IrCo2Si3 in P4/mmm was studied in PET-OMAD-S (machine-learned potential), where its lowest ω_opt(Γ) (< 0 if imaginary) equals 51.48 cm⁻¹.
monoclinic Li2SrSnTe3Se in Cm, No. 8 was studied in r2SCAN+D3(BJ)-ATM (remark: doubtful: it includes the strain energy of another functional's geometry), where its E_form equals -1.09 eV per atom.
orthorhombic NbZr2CN2 in Imm2, No. 44 was studied in DFT (PBEsol), where its E_form equals -1.43 eV per atom.
CdCoOS in P4/nmm was studied in r2SCAN meta-GGA (remark: doubtful), where its E_form equals -0.74 eV per atom.
cubic TaW2Ru in F-43m, No. 216 was studied in PET-OMAD-S (machine-learned potential), where its B0 equals 274 GPa.
rhombohedral ordered Cd0.5Zn0.5S in R3m, No. 160 (under uniaxial strain of -0.8% in the [0001] direction) was studied in DFT (PBEsol) (remark: without LO-TO splitting), where its ω_max(Γ) equals 328 cm⁻¹.
Within DFT (PBEsol), tetragonal GeSi5 in I-4m2, No. 119 (-3% strain along the [110] axis, no transverse cell relaxation) (remark: doubtful: the gap is so narrow that the bands may be crossed or inverted) is found to have a calculated direct band gap of 0.392 eV.
zinc-blende MgSe in F-43m (+2.4% biaxial strain in the (001) plane, other dimensions held) was studied in r2SCAN meta-GGA, where its total energy per atom referenced to zero strain equals 9.524 meV/atom and its average in-plane stress (tensile positive) equals 2.350 GPa.
rhombohedral Au2In2SnSb in R3m, No. 160 was studied in rev-vdW-DF2, where its average volume per atom equals 25.2 Å³ per atom.
Within r2SCAN meta-GGA, tetragonal Cd2SnSiBi4 in I-4, No. 82 is found to have an E_form of 0.12 eV per atom.
delta′-NbN in P63/mmc (+1% biaxial strain in the (11-20) plane) was studied in PET-OMat-S (machine-learned potential), where its average volume per atom equals 11.1 Å³ per atom. Experiment gives unstrained NbN (P63/mmc) a volume of 10.55 Å³/atom (diffraction).
tetragonal Y3RuZn2 in P4/mmm, No. 123 was studied in DFT (PBEsol), where its C33 equals 100.8 GPa, its C44 equals 42.14 GPa, its Voigt-Reuss-Hill Poisson ratio ν_VRH equals 0.302, its longitudinal wave velocity of the polycrystalline aggregate equals 4.418 km/s, its aggregate shear-wave velocity VS equals 2.351 km/s and its ΘD (elastic) equals 284.1 K.
Within r2SCAN meta-GGA, AgInGeTe2S2 in C2 is found to have an E_form of -0.36 eV per atom.
LuHAt2 in P63/mmc was studied in TASK, where its CBM effective mass equals 0.62 mₑ.
Within TASK, Fr2MnI2Cl4 in I4/mmm (+1% biaxial strain in the (001) plane, other dimensions held) is found to have a largest on-site spin moment of 3.646 Bohr magnetons.
trigonal ZrVS3Te in P3m1, No. 156 was studied in r2SCAN+rVV10, where its mean density of states in a window of roughly ±0.2 eV centred on EF equals 0.525 states/eV per atom, its spin polarization near EF equals 71.84 % and its largest on-site spin moment equals 1.402 Bohr magnetons.